DFT results

HSE predicts that the (11-20) surface of Zn3S2Te (space group P3m1) (7.9 Å film) has an electron affinity χ of 3.3 eV.

r²SCAN predicts that the Ag7Cu2(1 0 0) surface (space group P-1, No. 2) (9.3 Å thin film) has an average DOS within approximately ±0.2 eV of the Fermi level of 0.257 states/eV per atom.

HISS gives the TiIr2RhAl4(11-20) surface (space group R-3m, No. 166) (4.3 Å thin film) (remark: not the ground state; doubtful: it includes the strain energy of another functional's geometry) a specific surface energy of 1.9 J/m2.

HISS predicts that the point defect W_{Pt}^{×} (site 2 of 2) in WPt3 (space group Pmmn, No. 59) (supercell size: 32 atoms) has an average DOS within approximately ±0.4 eV of the Fermi level of 0.416 states/eV per atom.

HSE gives the Ti6Ni2N(1 0 0) surface (space group C2/m, No. 12) (15.1 Å thin film) an electron work function of 4.7 eV.

GGA-PBEsol predicts that a neutral As vacancy in InGaNAs (space group Pmm2) (32-atom cell) has an average DOS within approximately ±0.4 eV of the Fermi level of 0.111 states/eV per atom.

PET-OMAD-S (machine-learned potential) predicts that Cu3SbS4 (space group Pmn21) has a cell volume per atom of 19 A^3/atom. As measured, Cu3SbS4 (I-42m) has a volume of 19.55 Å³/atom (diffraction).

HSE03 predicts that ordered Sn0.5Ge0.5Se2 (space group P21/m, No. 11) has a calculated band gap of 0.6 eV.